Simulation summary

| formula | space group | case | method | remark | result | measured |
|---|---|---|---|---|---|---|
| Bi2MnSr | No. 119 | +2.25% axial strain in the [110] direction | DFT-PBEsol | - | largest spin moment on one atom 3.728 μB; energy relative to the unstrained cell 3.423 meV/atom; uniaxial stress, positive in tension 1.751 GPa | unstrained Bi2MnSr (I4/mmm): ordered moment 3.75 μB (single crystal, for Mn, 10 K, single-crystal neutron diffraction) |
| CdMn3Se4 | No. 164 | external pressure of 1.5 GPa | RPBE | - | largest spin moment on one atom 4.188 μB | - |
| Bi4Cu3Gd3 | No. 220 | - | PBE+U | - | largest spin moment on one atom 6.930 μB | - |
| cubic double perovskite MnMoO6Sr2 | - | - | DFT-HSE06 | doubtful: differences from other cells or methods may come from unequal k-meshes, smearings or other settings | largest spin moment on one atom 4.016 μB | MnMoO6Sr2 (P21/c): ordered moment 4.17 μB (for Mn, 1.8 K, neutron powder diffraction) |
| Cr4O9Rb2 | No. 84 | - | DFT-r2SCAN | - | largest spin moment on one atom 2.020 μB | - |
| Ba2NiSeO6 | Fm-3m | - | DFT-r2SCAN | - | largest spin moment on one atom 1.660 μB | - |
| C2GeMn6Sn | No. 123 | - | DFT-PBE | - | largest spin moment on one atom 1.203 μB | - |
| Ba2CoO5Sc | No. 74 | - | DFT-r2SCAN | - | largest spin moment on one atom 2.770 μB | - |
| EuCoSn3 | Cmmm | - | PBE+U | - | largest spin moment on one atom 6.730 μB | - |
| VBr3 (vanadium tribromide) | - | 2D sheet | PBE+U | - | largest spin moment on one atom 2.131 μB | - |
| Mg4N4V | No. 215 | -2.4% isotropic strain within the (110) plane | DFT-HSE06 | - | largest spin moment on one atom 1.006 μB | - |
| O14P4SrV2 | No. 2 | -1.5% axial strain in the [010] direction | DFT-PBEsol | - | largest spin moment on one atom 1.884 μB; energy relative to the unstrained cell 0.766 meV/atom; uniaxial stress, positive in tension -1.301 GPa | - |
| Cs4S5V2 | No. 8 | - | DFT-r2SCAN | - | largest spin moment on one atom 1.523 μB | - |
| KNiAs3O9 | P-6c2 | - | PBE+U | - | largest spin moment on one atom 1.810 μB | - |
| CaMnSe2 | No. 141 | - | DFT-PBEsol | - | largest spin moment on one atom 4.412 μB | - |
| N5Nb4V | No. 139 | - | DFT-HSE06 | - | largest spin moment on one atom 1.540 μB | - |
| Cr2O9S2 | No. 43 | - | DFT-r2SCAN | - | largest spin moment on one atom 1.150 μB | - |
| TiFeO3 | R3c | +2.25% biaxial strain in the (0001) plane, other dimensions held | DFT-PBEsol | - | largest spin moment on one atom 3.622 μB; energy relative to the unstrained cell 14.45 meV/atom; mean in-plane stress, positive in tension 10.04 GPa | unstrained TiFeO3 (R-3): ordered moment 4 μB (for Fe, approximate, neutron diffraction) |
| NaFeO2 (sodium ferrite) | No. 12 | +1% axial strain in the [001] direction | DFT-r2SCAN | - | largest spin moment on one atom 4.072 μB | unstrained NaFeO2 (β, Pna21): ordered moment 4.2 μB (for Fe, 290 K) |
| SeTeV | No. 164 | - | PBE+D3(BJ) | - | largest spin moment on one atom 0.858 μB | - |
| B2 PdMn | Pm-3m | - | SCAN | - | largest spin moment on one atom 4.005 μB | PdMn (CuAuI type, P4/mmm): ordered moment 4.4 μB (for Mn, 298 K, neutron diffraction) |
| As3CoNaO9 | No. 9 | - | DFT-r2SCAN | - | largest spin moment on one atom 2.720 μB | - |
| TaVSe5 | I4mm | at 1 GPa | DFT-PBE | doubtful | largest spin moment on one atom 0.437 μB | - |
| Cr4Ga13Si4 | No. 216 | - | DFT-PBE | - | largest spin moment on one atom 0.460 μB | - |